Crystal & Space group & System & Functional & Remark & Result & measured \\
\hline
Al$_{2}$ScLuO$_{6}$ & I-42m & - & PBEsol & - & CBM effective mass 1.18 mₑ & - \\
SnZr$_{2}$Ba$_{3}$O$_{9}$ & P4/mmm & - & rigid-ion Morse (force field) & without LO-TO splitting & highest Γ-point phonon frequency 835 1/cm & - \\
Co$_{9}$Mo & P-6m2 & - & PET-OMat-S (machine-learned potential) & - & minimum optical phonon frequency ω$_{min}$ at the Γ point (imaginary modes negative) 46.57 1/cm & - \\
SnGe3O8 & C2/m & - & PBEsol & - & calculated bandgap energy 0.81 eV & - \\
L12 PtFe$_{3}$ & Pm-3m & - & vdW-DF-cx & - & net magnetization 2.03 μB/atom & saturation moment per atom = 2.2 μB (Cu3Au (L1_2) type, ordered, extrapolated to 0 K, magnetization) \\
Mn$_{2}$As & P4/nmm & -2.4% uniaxial strain parallel to [110] & PBEsol & - & electronic DOS in a window of about ±0.2 eV centered on the Fermi energy 0.668 states/eV per atom; spin polarization near the Fermi level -29.08 %; maximum spin magnetic moment on a single atom 2.816 μ_B; total energy per atom referenced to zero strain 6.054 meV/atom; applied uniaxial stress (σ > 0 for tension) -5.698 GPa & unstrained Mn2As (P4/nmm): ordered moment = 3.5 μB (for Mn, neutron powder diffraction) \\
MgIn2HfO6 & P-3m1 & +2.25% uniaxial strain along [11-20] & r2SCAN & - & total energy per atom referenced to zero strain 2.433 meV/atom; applied uniaxial stress (σ > 0 for tension) 2.715 GPa & - \\
AlGa$_{7}$P$_{8}$ & P3m1 & - & PET-MAD-S 1.6+D3(BJ) (machine-learned potential) & - & atomic volume 20.0 Å^3/atom & - \\
Na4AsBr & I4/mmm & -3% biaxial strain in the (001) plane & vdW-DF-C09 & - & atomic volume 26.6 Å^3/atom & - \\
InAgRbCsCl$_{6}$ & F-43m & - & PBEsol & - & ρ 3.920 g/cm3; mean nearest-neighbour (NN) spacing 2.766 Å; a-axis lattice constant 10.35 Å; avg. NN distance at the Cl site (2 neighbors) 2.587 Å & - \\
AlGaO$_{3}$ & R3c & biaxially strained by -0.75% in the (0001) plane & PBEsol & - & total energy per atom referenced to zero strain 1.839 meV/atom; average of the two in-plane principal stresses (tension taken as positive) -3.977 GPa & - \\
Cd$_{4}$Hg$_{2}$Se$_{5}$Te & P3m1 & - & SevenNet-l3i5 (machine-learned potential) & - & bulk modulus 41 GPa & - \\
TiHfPb$_{2}$O$_{6}$ & I4mm & at p = 7.5 GPa & HSE03 & - & calculated bandgap energy 3.26 eV & - \\
MoCrN$_{2}$ & P-6m2 & cell parameters taken from TiMoN$_{2}$ & LDA & - & electronic DOS in a window of about ±0.2 eV centered on the Fermi energy 0.756 states/eV per atom; avg. Fermi velocity v$_{F}$ 2.476 10⁵ m/s; spin polarization near the Fermi level 39.38 %; maximum spin magnetic moment on a single atom 0.916 μ_B & - \\
Cd$_{6}$S$_{3}$SeTe$_{2}$ & P3m1 & +1.5% uniaxial strain parallel to [11-20] & PET-OMAD-S (machine-learned potential) & - & total energy per atom referenced to zero strain 0.791 meV/atom; applied uniaxial stress (σ > 0 for tension) 0.608 GPa & - \\
Lu$_{2}$MgO$_{4}$ & I4/mmm & - & r2SCAN & - & atomic volume 11.5 Å^3/atom & - \\
MnSe & P6$_{3}$/mmc & biaxially strained by +1.5% in the (10-10) plane & PBEsol & - & atomic volume 18.0 Å^3/atom & unstrained MnSe (P63mc): volume = 24.70 Å³/atom (diffraction) \\
Ba2Pt5Pd5 & Cmmm & -0.75% biaxial strain in the (001) plane & PBEsol & - & longest Pd bond length in the first coordination shell 2.706 Å; lattice strain Δd/d$_{0}$ of the (001) planes 0.565 % & - \\
Ga$_{2}$AlIn$_{3}$P$_{6}$ & P31m & +2% equibiaxial strain in (0001), other strain components zero & optB86b-vdW & - & calculated bandgap energy 0.81 eV & - \\
Al$_{2}$Ga$_{2}$Ba & C2/m & - & rVV10 & doubtful & electronic DOS in a window of about ±0.2 eV centered on the Fermi energy 0.276 states/eV per atom & - \\
ZnV2O6 & C2 & +1.5% uniaxial strain along [001], other dimensions held & PBEsol & - & mean nearest-neighbour (NN) spacing 1.738 Å; shortest V–X distance (X in the first shell) 1.659 Å; longest V bond length in the first coordination shell 1.662 Å & - \\
WTiN$_{2}$ & R-3m & at p = 4 GPa & PBEsol & - & atomic volume 9.5 Å^3/atom & - \\
YLaMgO$_{4}$ & I4mm & - & r2SCAN & - & ρ 5.885 g/cm3; mean nearest-neighbour (NN) spacing 2.072 Å; a-axis lattice constant 3.828 Å; c-axis lattice parameter 12.17 Å; first-shell ⟨d⟩ at the Y site 2.226 Å & - \\
FeLiCs$_{4}$Br$_{8}$ & P4/mmm & - & PBEsol & - & net magnetization 0.20 μB/atom & - \\